First-principles data

When Cd7ZnS8 in P3m1, #156 is calculated with r²SCAN, the average volume per atom is 25 Å3/atom.

When NaGeSb in P63mc, #186 is calculated with LDA, the average volume per atom is 26 Å3/atom.

When LuAlCO in P63mc, #186 is calculated with PET-MAD-S 1.6 (machine-learned potential), the average volume per atom is 13 Å3/atom.

Measurements on MoP (P-6m2) find a volume of 14.35 Å³/atom (diffraction). We ran r²SCAN+rVV10 on molybdenum phosphide (MoP) in P-6m2, #187 and found that its average volume per atom is 14 Å3/atom.